Computed values

| Compound | Space group | Method | Theoretical lowest direct energy gap with spin–orbit effects [eV] | measured |
|---|---|---|---|---|
| Ga2Te5 | Cmc21 | DFT-HSE06 | 1.15 | Ga2Te5 (I4/m): smallest direct gap = 1.36 eV (film, optical absorption corrected for scattering) |